Formula  Symmetry  System  Functional  Remark  Result  experiment
PdNi3Si4  Pm  -  LDA  -  N(E) within ~0.2 eV of EF 0.260 states/eV per atom  -
RuMo  Cmmm  -  rev-vdW-DF2  -  N(E) within ~0.2 eV of EF 1.038 states/eV per atom  -
zirconium disulfide  P-3m1  biaxially strained by -1% in the (0001) plane  PBE+D3(BJ)  -  calculated minimum direct band gap 1.453 eV  -
rhombohedral BiAlO3  R3c  +1% biaxial strain in the (0001) plane  PBE0@PBE  -  calculated minimum direct band gap 5.019 eV  -
In4TeSeS2  -  sheet  SevenNet-l3i5 (machine-learned potential)  -  wavenumber of the lowest-lying optical phonon at the Brillouin zone centre (negative if imaginary) 30.72 cm⁻¹  -
Sr3HfTiO7  I4mm  -  LAK  -  calculated bandgap energy 2.4 eV  -
Y2InGaO6  P-6m2  -  PBEsol  -  average volume per atom 13 Å³ per atom  -
Ni4AgCuSb2  Pm  -  PBEsol  -  ⟨dNN⟩ (Sb site, 12-fold coordination) 2.722 Å  -
Pb2TiTaO6  P4/mmm  [100] axis strained uniaxially by +1%  PBEsol  doubtful  total magnetic moment per atom 0.1 μ_B/atom  -
K2HF  P4/mmm  biaxially strained by +2% in the (110) plane  PBEsol  -  wavenumber of the lowest-lying optical phonon at the Brillouin zone centre (negative if imaginary) 88.34 cm⁻¹; ⟨ε∞⟩ 2.383; static refractive index n(0) averaged over directions 1.544  -
Ba2HfZrO6  P4/mmm  -  r²SCAN  -  shear modulus (VRH average) 104.8 GPa; isotropic Young's modulus in the Voigt–Reuss–Hill (VRH) scheme 260.1 GPa; elastic tensor component C11 329.7 GPa; elastic tensor component C12 86.03 GPa; elastic tensor component C13 86.02 GPa  -
Nb2W2As3P5  Cm  -  r²SCAN  doubtful: the average over energy may be far from the value at the Fermi level itself, and can even change the other way  N(E) within ~0.4 eV of EF 0.276 states/eV per atom  -
PbFCl  P63/mmc  [0001] axis strained uniaxially by -1%  HSE06  -  calculated minimum direct band gap 4.627 eV  unstrained PbFCl (P4/nmm): optical gap = 4.59 eV (single crystal, transmission edge)
CdPTe3  C2/m  -  PBE+D3(BJ)  doubtful  hole effective mass mh* harmonically averaged over directions 0.418 m_e  -
orthorhombic InS  Pnnm  -  HSE06@PBE  -  calculated bandgap energy 1.5 eV  band gap = 2.11 eV (orthorhombic, single crystal, 10 K, optical absorption)
cassiterite (tin dioxide)  -  [001] axis strained uniaxially by +3%  LDA  -  effective mass of electrons 0.16 m_e  unstrained SnO2 (rutile, P42/mnm): electron mass = 0.24 m_e
Ge3S4Se2  P-3m1  -  rVV10  -  formation enthalpy -0.2 eV per atom  -
Co4SnP  P-6m2  -  PBE  -  formation enthalpy 0.1 eV per atom  -
Hf4Ti2CN5  P-3m1  -  PET-OMAD-S (machine-learned potential)  -  bulk modulus K 246 GPa  -
GeSiO4  P63mc  -  r²SCAN  -  calculated bandgap energy 5.1 eV  -
Fe3Co2Ni  Cmmm  -  PBE  -  unit-cell edge length a 3.895 Å; b 11.70 Å; lattice constant c 3.022 Å; calculated density 8.299 g/cm³; average nearest-neighbor distance 2.455 Å; smallest first-neighbour distance of cobalt 2.445 Å  -
Hf3Zr2S10  -  2D sheet, uniaxially strained by +1.5% along a shortest lattice vector  PET-OMat-S (machine-learned potential)  -  elastic strain energy 1.879 meV atom⁻¹; in-plane uniaxial stress (+ tensile, − compressive) 1.016 N/m  -
NaCuSe  P4/nmm  -  PBE  -  average volume per atom 19 Å³ per atom  volume = 19.11 Å³/atom (diffraction)
CoRu2O4  Fd-3m  -  PBEsol  doubtful  calculated density 7.472 g/cm³; average nearest-neighbor distance 1.908 Å; unit-cell edge length a 8.330 Å; ⟨dNN⟩ (Ru site, 6-fold coordination) 2.057 Å  -